DFT results

According to optB88-vdW, a neutral phosphorus self-interstitial in InGa$_{5}$Al$_{2}$P$_{8}$ [Pm] (32 atoms/cell) has a theoretical largest spacing between adjacent energy levels near the Fermi level of 0.259 eV and a theoretical E$_{gap}$ (HOMO-LUMO) of 0.000 eV.

Experiment gives InSe (P-6m2) a band gap of 1.31 eV (4 K, near-band-edge photoluminescence peak). At the r2SCAN+D3(BJ) level, epsilon-InSe [P-6m2] shows a theoretical largest spacing between adjacent energy levels near the Fermi level of 0.833 eV and a theoretical E$_{gap}$ (HOMO-LUMO) of 0.833 eV.